Relaxed structures from a DFT study of interstitial Ag in HfSiO4 (I41/amd)

They can include metastable forms and reference structures, such as a clean host or a free molecule. Learned potentials proposed many of the starting structures, and made any amorphous part.

A periodic cell (AgHf16O64Si16, net moment 1 μB), relaxed in DD-RSH-CAM with forces of up to 0.21 eV/Å left:
97
Lattice="6.5812 -6.5812 5.9708 6.5812 6.5812 5.9708 -6.5812 -6.5812 5.9708" pbc="T T T"
O 1.2 -1.869 2.676
O -1.207 -1.705 2.656
Si 0.007 -1.706 3.728
Hf 3.355 1.662 3.72
O 3.288 -0.452 4.099
O 3.317 -2.872 4.173
O -0.007 -2.872 4.841
O 0.023 -0.458 4.763
Hf 0.051 -4.948 5.205
Si 3.298 -1.632 5.208
O 2.104 -4.955 5.631
O 4.491 -4.91 5.586
O -1.993 -4.813 5.56
O 2.103 1.63 5.618
O 4.506 1.611 5.632
O -4.389 -4.773 5.66
O 2.098 -1.636 6.289
O 4.509 -1.62 6.277
Si 3.313 -4.942 6.695
Si -3.098 -4.743 6.699
Hf 0.011 -1.653 6.71
Hf 6.604 -1.637 6.704
Si 3.298 1.627 6.705
Hf 6.51 4.783 6.704
Ag -4.785 -6.573 7
O 0.03 -6.14 7.129
O 6.268 -6.069 7.136
O 0.017 -3.731 7.146
O 6.589 -3.697 7.114
O 6.622 0.4 7.12
O 6.567 2.769 7.099
O 3.317 -3.73 7.745
O 3.32 -6.141 7.774
O -2.873 -5.927 7.799
O -3.222 -3.595 7.794
O 3.293 0.434 7.796
O 3.296 2.835 7.778
Hf -3.213 -8.353 8.219
Hf 3.302 -8.232 8.204
Si 0.029 -4.939 8.21
Si 6.52 -4.878 8.208
Hf 3.314 -1.654 8.195
Si 6.6 1.592 8.197
O -1.152 -8.235 8.609
O 1.238 -8.229 8.618
O 1.227 -1.673 8.636
O -1.185 -1.6 8.618
O 5.397 -1.633 8.608
O 7.806 -1.642 8.628
O 7.797 -4.95 9.211
O -1.137 -4.905 9.33
O 1.246 -4.939 9.268
O 5.38 -4.867 9.328
O 5.393 1.605 9.251
O 7.803 1.621 9.273
Si 0.038 -8.227 9.687
Hf 3.31 -4.947 9.685
Si 6.594 -1.651 9.692
Si 0.012 -1.639 9.701
Hf 3.321 1.645 9.69
Hf 9.883 1.635 9.691
O 3.417 -2.879 10.022
O 3.305 -9.421 10.094
O 3.321 -7.02 10.097
O 9.875 -2.85 10.127
O 9.881 -0.437 10.127
O 3.267 -0.463 10.17
O -0.082 -2.868 10.749
O 0.011 -9.432 10.758
O 0.025 -7.026 10.758
O 6.605 -2.859 10.766
O 0.035 -0.443 10.792
O 6.581 -0.449 10.771
Hf -0.039 -11.489 11.167
Si 3.31 -8.219 11.177
Hf 0.029 -4.955 11.178
Hf 6.604 -4.95 11.182
Si 3.309 -1.75 11.165
Si 9.855 -1.649 11.192
O 2.114 -4.965 11.589
O 4.525 -4.949 11.621
O 2.073 -2.121 12.116
O 2.1 -8.207 12.244
O 4.516 -8.206 12.249
O 4.496 -1.681 12.267
O 11.048 -1.66 12.271
O 8.655 -1.638 12.263
Si 3.309 -4.956 12.671
Hf 6.589 -1.648 12.671
O 6.619 -6.146 13.091
O 6.613 -3.739 13.1
O 3.297 -6.151 13.75
O 3.341 -3.795 13.791
Hf 3.305 -8.175 14.187
Si 6.616 -4.947 14.17
O 5.404 -4.949 15.246
O 7.802 -4.943 15.27

A periodic cell (AgHf16O64Si16, charge +3), relaxed in HSE06 with forces of up to 0.12 eV/Å left:
97
Lattice="6.5812 -6.5812 5.9708 6.5812 6.5812 5.9708 -6.5812 -6.5812 5.9708" pbc="T T T"
O 1.248 -1.765 2.588
O -1.185 -1.916 2.749
Hf 3.329 1.637 3.725
Si 0.194 -1.849 3.774
O 3.29 -2.877 4.132
O 3.284 -0.448 4.122
O 0.025 -0.465 4.654
O 0.129 -2.943 4.897
Hf 0.013 -5.004 5.236
Si 3.297 -1.658 5.21
O -4.52 -4.986 5.633
O 2.092 -4.985 5.622
O -2.077 -4.936 5.623
O 2.092 1.612 5.641
O 4.515 1.622 5.629
O 4.546 -4.929 5.66
O 4.511 -1.665 6.291
O 2.072 -1.622 6.287
Hf 6.649 4.838 6.629
Si -3.291 -4.946 6.706
Si 3.297 -4.932 6.696
Hf 6.597 -1.6 6.678
Si 3.309 1.594 6.707
Hf 0.016 -1.697 6.78
O 6.711 -3.668 7.015
O -0.003 -6.17 7.12
O 6.587 0.432 7.111
O 6.573 2.839 7.111
O -0.004 -3.743 7.155
O 6.587 -6.153 7.303
O -3.299 -6.155 7.794
O 3.297 -6.169 7.794
O -3.297 -3.725 7.782
O 3.223 -3.733 7.795
O 3.322 0.406 7.797
O 3.281 2.809 7.783
Hf 3.124 -8.374 8.147
Hf -3.25 -8.24 8.192
Si -0.032 -4.962 8.203
Si 6.77 -4.746 8.152
Hf 3.311 -1.637 8.178
Si 6.593 1.626 8.208
O -1.218 -8.222 8.589
O 1.177 -8.216 8.589
O 5.386 -1.678 8.593
O 7.813 -1.657 8.608
O -1.195 -1.637 8.618
O 1.224 -1.634 8.624
Ag 5.22 -6.596 8.933
O 5.387 -4.691 9.164
O -1.22 -4.961 9.295
O 1.173 -4.965 9.298
O 7.827 -4.837 9.332
O 7.811 1.631 9.273
O 5.384 1.653 9.291
Si -0.031 -8.219 9.681
Hf 3.123 -4.806 9.73
Si 6.595 -1.654 9.676
Si 0.012 -1.631 9.703
Hf 3.31 1.614 9.707
Hf 9.876 1.63 9.679
O 3.225 -9.449 10.088
O 3.346 -7.013 10.085
O 9.924 -2.869 10.117
O 3.28 -2.83 10.102
O 3.322 -0.427 10.091
O 9.904 -0.44 10.113
O -0.004 -9.438 10.729
O 0 -7.012 10.764
O 0.02 -2.867 10.771
O 6.573 -2.867 10.772
O 6.587 -0.458 10.772
O 0.005 -0.441 10.821
Hf 0.007 -11.482 11.1
Si 3.311 -8.254 11.189
Hf -0.024 -4.962 11.198
Si 9.911 -1.653 11.191
Si 3.308 -1.615 11.18
Hf 6.65 -4.869 11.261
O 4.515 -4.954 11.529
O 2.08 -4.916 11.6
O 4.552 -8.261 12.232
O 2.092 -1.634 12.247
O 2.097 -8.189 12.252
O 8.66 -1.693 12.252
O 4.514 -1.645 12.256
O 11.096 -1.647 12.328
Si 3.329 -4.95 12.663
Hf 6.557 -1.642 12.655
O 6.586 -6.158 13.045
O 6.601 -3.734 13.086
O 3.324 -6.163 13.742
O 3.338 -3.734 13.738
Hf 3.301 -8.232 14.178
Si 6.591 -4.966 14.157
O 5.384 -4.96 15.241
O 7.804 -4.963 15.236

A periodic cell (AgHf16O64Si16, charge +2, atomic moments summing to 0.9 μB), relaxed in HSE06 with forces of up to 0.12 eV/Å left:
97
Lattice="6.5812 -6.5812 5.9708 6.5812 6.5812 5.9708 -6.5812 -6.5812 5.9708" pbc="T T T"
Ag 1.644 0.229 1.523
O -1.218 -1.718 2.646
O 1.218 -1.71 2.654
Si -0.013 -1.667 3.742
Hf 3.357 1.686 3.789
O 3.274 -0.44 4.088
O 3.327 -2.869 4.157
O 0.018 -2.861 4.83
O -0.016 -0.414 4.777
Hf 0.044 -4.936 5.209
Si 3.285 -1.625 5.221
O 2.085 -4.945 5.638
O 4.489 -4.932 5.622
O -2.006 -4.815 5.556
O 2.077 1.634 5.602
O 4.496 1.64 5.639
O -4.458 -4.92 5.73
O 2.071 -1.633 6.298
O 4.502 -1.61 6.296
Si 3.287 -4.935 6.73
Si -3.116 -4.795 6.683
Hf -0.001 -1.649 6.728
Hf 6.579 -1.622 6.715
Si 3.268 1.639 6.717
Hf 6.453 4.778 6.688
O -0.016 -6.149 7.128
O 0.002 -3.717 7.144
O 6.505 -3.692 7.094
O 6.594 0.413 7.121
O 6.573 2.809 7.11
O 6.253 -6.11 7.209
O -2.963 -6.109 7.732
O 3.304 -6.147 7.811
O -3.223 -3.695 7.841
O 3.286 -3.716 7.797
O 3.271 0.432 7.804
O 3.268 2.854 7.794
Hf 3.274 -8.225 8.231
Si 0.002 -4.937 8.209
Si 6.393 -4.791 8.25
Hf 3.286 -1.647 8.209
Si 6.587 1.607 8.211
Hf -3.165 -8.388 8.254
O -1.177 -8.263 8.631
O 1.229 -8.213 8.619
O 5.36 -1.659 8.627
O 7.789 -1.655 8.622
O -1.216 -1.614 8.643
O 1.215 -1.631 8.639
O 7.746 -4.919 9.193
O -1.199 -4.929 9.318
O 1.203 -4.946 9.301
O 5.369 1.626 9.263
O 7.801 1.64 9.288
O 5.292 -4.811 9.385
Si 0.037 -8.23 9.708
Hf 3.24 -4.935 9.732
Si 6.577 -1.652 9.707
Si 0.001 -1.625 9.718
Hf 3.312 1.648 9.665
Hf 9.862 1.614 9.722
O 3.265 -9.446 10.117
O 3.297 -7.015 10.121
O 3.258 -2.858 10.116
O 9.849 -2.862 10.13
O 9.861 -0.436 10.129
O 3.309 -0.413 10.155
O 0.02 -9.444 10.777
O 0.006 -7.017 10.779
O -0.034 -2.868 10.784
O 6.607 -2.869 10.791
O 0.009 -0.439 10.85
O 6.569 -0.437 10.789
Hf -0.062 -11.478 11.147
Si 3.291 -8.23 11.202
Hf 0.007 -4.968 11.188
Hf 6.553 -4.938 11.247
Si 3.3 -1.657 11.197
Si 9.832 -1.648 11.2
O 4.498 -4.956 11.646
O 2.066 -4.94 11.623
O 2.078 -8.236 12.286
O 4.507 -8.236 12.282
O 2.068 -1.673 12.29
O 4.504 -1.72 12.291
O 11.046 -1.681 12.278
O 8.64 -1.631 12.288
Si 3.28 -4.976 12.699
Hf 6.595 -1.645 12.68
O 6.594 -6.15 13.103
O 6.598 -3.728 13.113
O 3.273 -6.169 13.79
O 3.293 -3.772 13.797
Hf 3.289 -8.204 14.19
Si 6.597 -4.944 14.191
O 5.371 -4.942 15.269
O 7.79 -4.949 15.302

A periodic cell (AgHf16O64Si16, charge +1), relaxed in HSE06:
97
Lattice="6.5812 -6.5812 5.9708 6.5812 6.5812 5.9708 -6.5812 -6.5812 5.9708" pbc="T T T"
Ag 1.574 0.067 2.221
O -1.205 -1.669 2.627
O 1.22 -1.973 2.708
Si -0.027 -1.721 3.745
Hf 3.372 1.707 3.769
O 3.372 -2.869 4.147
O 3.302 -0.432 4.112
O 0.035 -0.43 4.74
O -0.072 -2.875 4.867
Hf 0.004 -4.941 5.222
Si 3.299 -1.637 5.216
O -2.061 -4.866 5.578
O 2.066 -4.932 5.632
O 4.477 -4.925 5.607
O 2.085 1.639 5.599
O 4.5 1.65 5.635
O -4.507 -4.972 5.705
O 2.072 -1.658 6.281
O 4.505 -1.606 6.303
Si -3.215 -4.908 6.699
Si 3.28 -4.932 6.713
Hf -0.001 -1.649 6.722
Hf 6.58 -1.602 6.701
Si 3.273 1.642 6.715
Hf 6.515 4.85 6.674
O -0.016 -6.15 7.132
O 6.317 -6.034 7.13
O -0.001 -3.718 7.147
O 6.49 -3.635 7.079
O 6.591 0.437 7.122
O 6.545 2.832 7.089
O -2.962 -6.151 7.742
O 3.284 -6.147 7.794
O -3.269 -3.729 7.816
O 3.285 -3.715 7.788
O 3.275 0.431 7.797
O 3.275 2.859 7.789
Hf -3.14 -8.379 8.209
Hf 3.29 -8.223 8.214
Si 0 -4.936 8.21
Si 6.404 -4.759 8.209
Hf 3.29 -1.646 8.209
Si 6.58 1.644 8.206
O -1.155 -8.266 8.611
O 1.244 -8.21 8.61
O -1.215 -1.63 8.627
O 1.213 -1.632 8.62
O 5.359 -1.64 8.627
O 7.791 -1.639 8.623
O -1.189 -4.902 9.327
O 1.207 -4.946 9.294
O 5.28 -4.843 9.339
O 7.682 -4.682 9.285
O 5.362 1.645 9.268
O 7.794 1.661 9.284
Si 0.051 -8.231 9.7
Hf 3.246 -4.936 9.716
Si 0.002 -1.629 9.701
Si 6.576 -1.636 9.703
Hf 3.294 1.644 9.694
Hf 9.87 1.624 9.713
O 3.282 -9.442 10.108
O 3.296 -7.016 10.112
O 3.252 -2.861 10.113
O 9.884 -2.848 10.118
O 3.301 -0.428 10.135
O 9.865 -0.43 10.116
O 0.032 -9.44 10.767
O 0.006 -7.009 10.768
O -0.008 -2.857 10.78
O 6.57 -2.834 10.808
O 0.005 -0.441 10.818
O 6.576 -0.423 10.784
Hf -0.025 -11.498 11.178
Si 3.293 -8.23 11.193
Hf 0.009 -4.947 11.193
Hf 6.561 -4.914 11.209
Si 3.281 -1.656 11.2
Si 9.858 -1.635 11.193
O 4.503 -4.97 11.621
O 2.071 -4.943 11.619
O 2.078 -8.233 12.275
O 4.505 -8.218 12.279
O 2.075 -1.662 12.302
O 4.512 -1.725 12.27
O 11.072 -1.66 12.268
O 8.654 -1.639 12.271
Si 3.293 -4.987 12.687
Hf 6.601 -1.645 12.672
O 6.595 -6.153 13.082
O 6.601 -3.73 13.1
O 3.271 -6.181 13.776
O 3.329 -3.782 13.777
Hf 3.285 -8.226 14.173
Si 6.594 -4.949 14.179
O 5.375 -4.957 15.258
O 7.797 -4.95 15.276

A periodic cell (AgHf16O64Si16, atomic moments summing to 0.8 μB), relaxed in HSE06 with forces of up to 0.12 eV/Å left:
97
Lattice="6.5812 -6.5812 5.9708 6.5812 6.5812 5.9708 -6.5812 -6.5812 5.9708" pbc="T T T"
O -1.192 -1.657 2.628
O 1.233 -1.647 2.649
Si 0.013 -1.638 3.721
Hf 3.355 1.626 3.728
O 3.301 -2.864 4.148
O 3.293 -0.433 4.15
O 0 -2.85 4.806
O 0.025 -0.425 4.804
Hf 0.054 -4.924 5.205
Si 3.274 -1.643 5.221
O -4.398 -5.109 5.643
O -1.988 -5.049 5.554
O 4.498 -4.967 5.579
O 2.096 -4.917 5.625
O 2.093 1.662 5.613
O 4.515 1.682 5.626
O 2.064 -1.655 6.298
O 4.475 -1.631 6.308
Si -3.102 -5.118 6.699
Si 3.313 -4.93 6.697
Hf 0.008 -1.641 6.704
Hf 6.515 -1.504 6.702
Si 3.298 1.664 6.706
Hf 6.603 4.931 6.701
O 6.592 -6.175 7.107
O 0.015 -6.149 7.138
O 6.25 -3.789 7.134
O 0.028 -3.722 7.122
O 6.566 0.511 7.093
O 6.625 2.899 7.114
O -3.225 -6.269 7.808
O 3.318 -6.151 7.753
O -2.868 -3.924 7.813
O 3.321 -3.722 7.782
O 3.294 0.446 7.784
O 3.293 2.868 7.801
Hf -3.276 -8.275 8.217
Hf 3.313 -8.216 8.195
Si 6.524 -4.988 8.211
Si 0.03 -4.933 8.208
Hf 3.303 -1.64 8.203
Si 6.602 1.698 8.197
O -1.194 -8.27 8.61
O 1.236 -8.201 8.629
O -1.166 -1.636 8.604
O 1.246 -1.645 8.613
O 5.369 -1.583 8.62
O 7.795 -1.426 8.642
O 7.808 -4.919 9.225
O -1.146 -4.97 9.335
O 5.373 -5.006 9.336
O 1.254 -4.934 9.275
O 5.385 1.686 9.257
O 7.813 1.667 9.28
Si 0.012 -8.233 9.7
Hf 3.309 -4.926 9.687
Si 0.036 -1.646 9.687
Si 6.59 -1.588 9.7
Hf 3.322 1.644 9.685
Hf 9.886 1.651 9.691
O 3.416 -6.989 10.019
O 3.322 -2.86 10.093
O 9.866 -2.849 10.061
O 3.309 -0.442 10.085
O 9.9 -0.414 10.131
O 3.266 -9.422 10.162
O 6.601 -2.843 10.742
O 0.032 -9.442 10.794
O -0.082 -6.997 10.756
O 0.024 -2.857 10.763
O 0.01 -0.431 10.763
O 6.577 -0.41 10.816
Hf -0.038 -11.547 11.164
Si 3.306 -8.129 11.167
Hf 0.028 -4.922 11.18
Hf 6.602 -4.924 11.182
Si 3.31 -1.651 11.178
Si 9.879 -1.659 11.177
O 2.105 -4.911 11.583
O 4.533 -4.924 11.615
O 2.068 -7.734 12.128
O 4.506 -8.193 12.271
O 2.092 -1.658 12.253
O 4.524 -1.659 12.258
O 8.67 -1.653 12.264
O 11.1 -1.672 12.252
Si 3.31 -4.92 12.672
Hf 6.593 -1.637 12.68
Ag 1.795 -9.88 12.961
O 6.615 -6.142 13.094
O 6.619 -3.716 13.085
O 3.35 -6.09 13.8
O 3.294 -3.714 13.757
Hf 3.363 -8.114 14.183
Si 6.616 -4.925 14.17
O 5.397 -4.922 15.253
O 7.813 -4.927 15.276

A periodic cell (AgHf16O64Si16, charge -1), relaxed in HSE06 with forces of up to 0.20 eV/Å left:
97
Lattice="6.5812 -6.5812 5.9708 6.5812 6.5812 5.9708 -6.5812 -6.5812 5.9708" pbc="T T T"
O -1.199 -1.662 2.647
O 1.242 -1.805 2.655
Si 0.031 -1.677 3.727
Hf 3.255 1.687 3.748
O 3.221 -2.781 4.078
O 3.268 -0.394 4.128
O 0.03 -2.873 4.831
O 0.045 -0.452 4.792
Si 3.289 -1.616 5.211
Hf 0.163 -4.942 5.267
O 4.441 -4.479 5.359
O -1.905 -4.873 5.631
O -4.318 -4.777 5.605
O 2.099 1.653 5.643
O 4.514 1.652 5.644
O 2.219 -5.036 5.685
O 2.1 -1.658 6.321
O 4.521 -1.614 6.272
Si 3.6 -5.013 6.743
Si -3.097 -4.821 6.697
Hf 6.601 -1.659 6.723
Hf 0.024 -1.641 6.715
Si 3.303 1.64 6.733
Hf 6.436 4.794 6.697
O 5.226 -5.673 7.029
Ag -5.221 -6.356 7.116
O 6.62 0.408 7.128
O 6.587 2.804 7.118
O 0.028 -6.157 7.168
O 0.077 -3.718 7.153
O 6.579 -3.645 7.159
O -3.097 -6.093 7.767
O -3.199 -3.673 7.826
O 3.404 -3.748 7.811
O 3.308 0.414 7.799
O 3.289 2.857 7.809
O 3.074 -6.162 7.883
Si 6.417 -4.992 8.13
Hf -3.25 -8.279 8.224
Hf 3.263 -8.19 8.243
Si 0.021 -4.931 8.233
Hf 3.314 -1.681 8.203
Si 6.597 1.603 8.222
O -1.208 -8.249 8.644
O 1.215 -8.248 8.626
O -1.195 -1.637 8.608
O 5.379 -1.613 8.626
O 1.235 -1.633 8.665
O 7.818 -1.616 8.652
O -1.209 -4.923 9.302
O 1.2 -4.893 9.345
O 7.748 -4.811 9.335
O 5.382 1.629 9.27
O 7.813 1.642 9.302
O 5.366 -4.916 9.4
Si 0.017 -8.23 9.709
Hf 3.287 -4.944 9.7
Si -0.007 -1.625 9.714
Si 6.589 -1.629 9.713
Hf 3.326 1.662 9.701
Hf 9.884 1.688 9.693
O 3.333 -9.411 10.098
O 3.32 -2.859 10.098
O 9.864 -2.837 10.121
O 9.923 -0.413 10.13
O 3.295 -7.005 10.152
O 3.313 -0.419 10.152
O 0.055 -9.425 10.79
O 0.017 -7.006 10.769
O -0.051 -2.863 10.781
O 6.559 -2.824 10.811
O -0.095 -0.438 10.825
O 6.597 -0.414 10.796
Hf -0.14 -11.466 11.233
Si 3.313 -8.228 11.211
Hf 0.004 -4.959 11.186
Hf 6.6 -4.921 11.163
Si 3.321 -1.665 11.186
Si 9.826 -1.63 11.196
O 2.081 -4.918 11.619
O 4.522 -4.945 11.634
O 2.103 -8.231 12.294
O 4.534 -8.228 12.278
O 2.092 -1.745 12.256
O 4.516 -1.661 12.288
O 11.011 -1.691 12.304
O 8.619 -1.64 12.266
Si 3.304 -4.945 12.685
Hf 6.586 -1.653 12.694
O 6.646 -6.166 13.082
O 6.62 -3.725 13.106
O 3.28 -6.159 13.757
O 3.318 -3.73 13.768
Hf 3.305 -8.194 14.194
Si 6.633 -4.957 14.173
O 5.38 -4.983 15.194
O 7.818 -4.961 15.283

A periodic cell (AgHf16O64Si16, charge -2, atomic moments summing to 0.8 μB), relaxed in HSE06 with forces of up to 0.13 eV/Å left:
97
Lattice="6.5812 -6.5812 5.9708 6.5812 6.5812 5.9708 -6.5812 -6.5812 5.9708" pbc="T T T"
Ag 1.421 0.178 1.328
O 1.156 -2.061 2.663
O -1.234 -1.653 2.659
Si 0.004 -1.724 3.728
Hf 3.264 1.691 3.735
O 3.216 -2.776 4.093
O 3.239 -0.372 4.145
O 0.071 -0.468 4.768
O -0.028 -2.88 4.878
Si 3.281 -1.607 5.209
Hf 0.162 -4.944 5.272
O 4.462 -4.49 5.352
O -4.33 -4.79 5.6
O -1.918 -4.844 5.606
O 4.51 1.645 5.638
O 2.096 1.666 5.647
O 2.222 -5.019 5.687
O 2.096 -1.659 6.328
O 4.516 -1.602 6.27
Si 3.615 -5.008 6.73
Si -3.102 -4.794 6.686
Hf 6.602 -1.652 6.714
Hf 0.02 -1.64 6.717
Si 3.304 1.643 6.729
Hf 6.474 4.78 6.723
O 5.245 -5.665 7.031
O 6.627 0.398 7.133
O 6.56 2.771 7.088
O 0.033 -6.143 7.159
O 0.07 -3.708 7.169
O 6.573 -3.625 7.17
O -3.008 -6.02 7.768
O 3.417 -3.746 7.8
O -3.21 -3.63 7.806
O 3.309 0.417 7.794
O 3.294 2.858 7.806
O 3.086 -6.159 7.87
Si 6.429 -4.986 8.127
Hf -3.303 -8.261 8.207
Hf 3.262 -8.187 8.233
Si 0.022 -4.927 8.236
Hf 3.317 -1.68 8.199
Si 6.603 1.599 8.221
O -1.192 -8.21 8.629
O 1.222 -8.246 8.627
O -1.188 -1.607 8.619
O 5.38 -1.604 8.624
O 1.238 -1.628 8.671
O 7.818 -1.613 8.662
O -1.195 -4.905 9.315
O 1.21 -4.896 9.335
O 7.754 -4.758 9.346
O 5.381 1.632 9.259
O 7.808 1.62 9.314
O 5.375 -4.925 9.398
Si 0.012 -8.226 9.703
Hf 3.295 -4.946 9.69
Si 0.001 -1.61 9.73
Si 6.585 -1.628 9.716
Hf 3.326 1.661 9.703
Hf 9.896 1.712 9.684
O 3.325 -9.409 10.102
O 3.29 -7.002 10.148
O 3.345 -2.865 10.071
O 9.879 -2.831 10.126
O 3.308 -0.426 10.141
O 9.921 -0.405 10.135
O 0.058 -9.42 10.79
O 0.02 -7.002 10.769
O -0.06 -2.863 10.773
O 6.544 -2.822 10.815
O 6.585 -0.413 10.799
O -0.054 -0.43 10.852
Si 3.31 -8.222 11.21
Hf 0.004 -4.955 11.18
Hf 6.605 -4.923 11.157
Si 3.308 -1.679 11.174
Si 9.834 -1.623 11.202
Hf -0.092 -11.475 11.281
O 2.083 -4.93 11.6
O 4.52 -4.95 11.631
O 2.062 -1.828 12.191
O 2.098 -8.224 12.289
O 4.532 -8.204 12.277
O 4.503 -1.652 12.271
O 11.021 -1.679 12.306
O 8.616 -1.64 12.263
Si 3.296 -4.949 12.681
Hf 6.562 -1.649 12.706
O 6.656 -6.162 13.067
O 6.616 -3.724 13.104
O 3.27 -6.17 13.744
O 3.292 -3.754 13.767
Hf 3.305 -8.18 14.203
Si 6.63 -4.958 14.17
O 5.374 -5.008 15.173
O 7.826 -4.959 15.268

A periodic cell (AgHf16O64Si16, charge -3), relaxed in HSE06 with forces of up to 0.13 eV/Å left:
97
Lattice="6.5812 -6.5812 5.9708 6.5812 6.5812 5.9708 -6.5812 -6.5812 5.9708" pbc="T T T"
O -1.205 -1.612 2.653
O 1.211 -1.594 2.662
Si 0.003 -1.609 3.739
Hf 3.237 1.681 3.779
O 3.258 -2.822 4.17
O 3.255 -0.391 4.204
O 0.027 -2.834 4.774
O -0.017 -0.419 4.854
Hf 0.032 -4.902 5.131
Si 3.278 -1.621 5.255
O -2.083 -4.866 5.409
O 4.556 -4.87 5.643
O 4.51 1.668 5.638
O -4.392 -4.896 5.708
O 2.116 -4.91 5.654
O 2.079 1.718 5.674
O 4.481 -1.655 6.335
O 2.062 -1.62 6.333
Si 3.344 -4.884 6.724
Hf 6.582 -1.6 6.672
Si 3.322 1.643 6.725
Hf 6.58 4.957 6.721
Si -3.069 -4.83 6.821
Hf 0.009 -1.539 6.768
O -0.272 -6.018 6.956
O -0.033 -3.605 7.088
O 6.612 0.458 7.107
O 6.621 2.91 7.129
O 6.602 -6.12 7.15
O 6.621 -3.684 7.177
O 3.41 -6.125 7.769
Si -1.016 -4.747 7.752
O 3.316 -3.682 7.812
O 3.312 0.415 7.777
O 3.354 2.839 7.822
O -3.436 -6.136 7.851
O -3.606 -3.605 7.861
Hf 3.312 -8.276 8.236
Hf -3.29 -8.153 8.235
Si 6.603 -4.906 8.232
Hf 3.297 -1.633 8.231
Si 6.649 1.673 8.169
Ag 1.224 -6.607 8.473
O -1.218 -1.608 8.645
O 5.365 -1.603 8.617
O 7.801 -1.538 8.608
O -1.276 -8.208 8.661
O 1.218 -1.608 8.664
O 5.428 1.655 9.223
O 5.381 -4.898 9.295
O 7.869 1.673 9.255
O 7.777 -4.961 9.352
O -1.224 -4.887 9.369
O 1.33 -4.74 9.51
Si 0.108 -8.328 9.608
Si -0.007 -1.612 9.73
Si 6.591 -1.6 9.679
Hf 3.291 1.65 9.725
Hf 9.977 1.695 9.727
Hf 3.284 -4.884 9.787
O 3.243 -9.379 10.105
O 3.45 -6.975 10.142
O 9.872 -2.817 10.145
O 3.291 -0.422 10.102
O 3.35 -2.823 10.159
O 9.876 -0.392 10.18
O 6.619 -2.838 10.712
O -0.099 -7.068 10.825
O -0.04 -2.81 10.818
O -0.038 -0.411 10.826
O 6.622 -0.404 10.757
O 0.051 -9.416 10.878
Hf 0.065 -4.94 11.121
Hf 0.131 -11.486 11.232
Si 3.314 -8.177 11.208
Hf 6.537 -4.924 11.201
Si 3.279 -1.597 11.211
Si 9.857 -1.622 11.238
O 4.466 -5 11.587
O 2.085 -4.941 11.754
O 4.512 -8.253 12.308
O 2.099 -8.099 12.274
O 8.647 -1.7 12.32
O 2.054 -1.629 12.266
O 11.074 -1.647 12.31
O 4.471 -1.55 12.294
Hf 6.521 -1.723 12.717
Si 3.338 -4.916 12.752
O 6.172 -3.753 12.844
O 6.69 -6 13.171
O 3.405 -6.111 13.845
O 3.342 -3.674 13.791
Hf 3.26 -8.204 14.208
Si 6.696 -4.6 14.215
O 7.394 -2.92 14.483
O 5.446 -4.767 15.298
O 7.838 -5.107 15.358

A periodic cell (AgHf16O64Si16, charge -4, atomic moments summing to 0.7 μB), relaxed in HSE06 with forces of up to 0.14 eV/Å left:
97
Lattice="6.5812 -6.5812 5.9708 6.5812 6.5812 5.9708 -6.5812 -6.5812 5.9708" pbc="T T T"
O -1.202 -1.667 2.662
O 1.232 -1.662 2.695
Si 0.001 -1.654 3.745
Hf 3.288 1.709 3.659
O 3.305 -0.433 4.136
O 3.334 -2.861 4.168
O 0.004 -2.876 4.815
O -0.036 -0.454 4.826
Hf 0.09 -4.933 5.25
Si 3.276 -1.619 5.229
O -4.37 -5.315 5.41
O 4.454 -5.339 5.374
O -1.977 -4.968 5.578
O 2.08 1.663 5.618
O 4.527 1.689 5.617
O 2.204 -4.825 5.693
Si -3.081 -5.993 6.237
O 2.03 -1.618 6.266
O 4.452 -1.602 6.339
Si 3.606 -4.807 6.727
Hf -0.019 -1.641 6.728
Si 3.301 1.714 6.666
Hf 6.632 4.964 6.738
O 5.317 -4.036 6.949
Hf 6.483 -1.952 6.88
O 0.017 -6.151 7.144
O 0.019 -3.718 7.144
O 6.582 0.394 7.106
O 6.616 2.852 7.145
O 6.587 -6.137 7.16
O 3.279 0.495 7.724
O 3.305 2.937 7.749
O 3.46 -6.058 7.813
O -3.246 -6.168 7.856
O 3.119 -3.674 7.872
O -3.048 -3.599 8.033
Si 6.511 -4.689 8.107
Hf -3.269 -8.288 8.247
Hf 3.31 -8.121 8.223
Si 0.021 -4.933 8.226
Hf 3.263 -1.636 8.217
Si 6.594 1.6 8.182
O -1.196 -8.234 8.618
O 1.187 -1.657 8.599
O 1.229 -8.243 8.657
O -1.21 -1.586 8.657
O 5.334 -1.636 8.693
O 7.807 -1.502 8.674
O 5.378 1.65 9.243
O -1.177 -4.951 9.308
O 7.752 -5.014 9.332
O 1.238 -4.94 9.298
O 7.786 1.601 9.315
O 5.381 -4.854 9.356
Hf 3.308 1.66 9.591
Si -0.003 -8.22 9.73
Hf 3.312 -4.81 9.721
Si 0.013 -1.669 9.717
Si 6.592 -1.64 9.723
Hf 9.866 1.597 9.692
O 3.294 -0.452 9.881
O 3.281 -9.41 10.128
O 3.325 -6.97 10.102
O 9.793 -0.47 10.081
O 3.296 -2.766 10.177
O 9.827 -2.855 10.266
O -0.008 -6.953 10.691
O -0.104 -9.453 10.771
O -0.007 -2.887 10.778
O 6.688 -2.845 10.797
O 0.06 -0.471 10.798
O 6.539 -0.437 10.828
Hf 6.614 -4.937 11.13
Hf -0.083 -11.561 11.212
Si 3.296 -8.176 11.199
Hf 0.009 -4.989 11.205
Si 9.871 -1.595 11.248
Si 3.384 -1.454 11.283
O 2.099 -4.92 11.61
O 4.531 -4.911 11.641
O 4.52 -8.202 12.268
O 2.076 -8.1 12.261
O 4.599 -2.012 12.323
O 2.073 -1.775 12.323
O 11.112 -1.587 12.29
O 8.679 -1.518 12.344
Si 3.305 -4.922 12.694
Hf 6.582 -1.684 12.716
Ag 1.782 -10.383 12.859
O 6.604 -6.162 13.085
O 6.674 -3.727 13.071
O 3.317 -6.138 13.763
O 3.234 -3.747 13.816
Si 6.604 -4.932 14.144
Hf 3.294 -8.234 14.246
O 5.356 -4.905 15.159
O 7.805 -4.896 15.215
